First-principles data

At the PW91 level, tetragonal FeCuHgAl (P4mm, no. 99) (at 8 GPa) shows a net magnetic moment μ of 0.50 μB/atom.
At the CHGNet 0.3.0 (machine-learned potential) level, cubic MoSTe (F-43m, no. 216) shows a G<sub>H</sub> of 3.20 GPa, a Hill Young's modulus E<sub>H</sub> of 9.16 GPa, an elastic stiffness c11 of 23.66 GPa, an elastic stiffness c12 of 21.20 GPa, an elastic stiffness c44 of 5.94 GPa and a polycrystalline Poisson's ratio ν (Hill average) of 0.431.
At the DFT (PBEsol) level, monoclinic Ga<sub>2</sub>Al<sub>2</sub>PAs<sub>3</sub> (Cm, no. 8) shows an effective mass of electrons of 0.09 m₀.
At the DFT (PBEsol) level, orthorhombic YSc<sub>2</sub>N<sub>3</sub> (Immm, no. 71) shows an a-axis lattice constant of 3.247 angstrom, a lattice parameter b of 4.626 angstrom, a lattice constant c of 9.768 angstrom, a density of 4.999 g/cm3 and an average nearest-neighbor distance of 2.254 angstrom.
At the PW91 level, monoclinic NbSiC<sub>2</sub> (Pm, no. 6) shows a DOS within ~0.4 eV of E<sub>F</sub> of 0.322 states/eV per atom.
According to PET-OMat-S+D3(BJ) (machine-learned potential), PHF2 (P212121) has a volume of 12.9 Å³/atom.
According to MS2, rhombohedral Ga<sub>4</sub>NPSb<sub>2</sub> (R3m, no. 160) has a DOS within ~0.2 eV of E<sub>F</sub> of 0.153 states/eV per atom.
At the MACE-MPA-0 (machine-learned potential) level, Pt4Ni4Ge3V5 (Pm) (remark: without LO-TO splitting) shows a highest Γ-point phonon frequency of 255 cm-1.
At the DFT-LDA level, trigonal CrTaS<sub>2</sub>Se<sub>2</sub> (P3m1, no. 156) (biaxial ε<sub>∥</sub> = +0.75%, (0001) plane) shows a DOS within ~0.2 eV of E<sub>F</sub> of 0.546 states/eV per atom, an E<sub>strain</sub> of 1.607 meV per atom and an average in-plane stress (tensile positive) of 1.826 GPa.
According to DFT-LDA, orthorhombic GaVO<sub>4</sub> (Cmmm, no. 65) has a direction-averaged hole mass m<sub>h</sub> (harmonic mean) of 1.754 m₀.
At the DFT (PBE) level, monoclinic PtPd<sub>2</sub>NiGe<sub>4</sub> (Pm, no. 6) (biaxial ε<sub>∥</sub> = -1.5%, (001) plane) shows a DOS within ~0.2 eV of E<sub>F</sub> of 0.352 states/eV per atom, an E<sub>strain</sub> of 3.871 meV per atom and an average in-plane stress (tensile positive) of -2.580 GPa.
According to PET-OMat-S (machine-learned potential), half-Heusler HfNiSi has a bulk elastic modulus of 160 GPa.
According to DFT-LDA, monoclinic Mg<sub>2</sub>HgIn<sub>2</sub>Si (Pm, no. 6) has a volume of 21.0 Å³/atom.
According to r2SCAN meta-GGA, monoclinic VNbO<sub>4</sub> (Pc, no. 7) (biaxial ε<sub>∥</sub> = -0.8%, (001) plane) has a net magnetic moment μ of 0.33 μB/atom.
At the HSE06@PBE level, cubic ordered Ga<sub>0.25</sub>Al<sub>0.75</sub>N (P-43m, no. 215) (biaxial ε<sub>∥</sub> = +1.6%, (001) plane) shows a theoretical E<sub>g</sub> of 4.48 eV. In experiments on Ga0.25Al0.75N (alloy, wurtzite, P63mc), the band gap is 5.25 eV (film, 300 K, deep-UV photoluminescence).
According to DFT (PBE), orthorhombic MgCd<sub>2</sub>Zn<sub>3</sub>O<sub>6</sub> (C222, no. 21) (biaxial ε<sub>∥</sub> = +0.5%, (010) plane) has a volume of 13.8 Å³/atom.